compound	space group	functional	ρ [g cm⁻³]	mean distance to the closest neighbouring atom [Å]	a-axis lattice constant [Å]	lattice parameter b [Å]	c lattice constant [Å]	interaxial angle β in the conventional cell [degrees]	measured
M'-YTaO4	P2/c	PBE	7.335	1.991	5.148	5.539	5.335	96.46	a = 5.109, c = 5.296 Å (powder, synchrotron X-ray diffraction, on the paper's own axes); YTaO4 (M' monoclinic, P2/c): density 7.55 g/cm³ (lightly doped phosphor)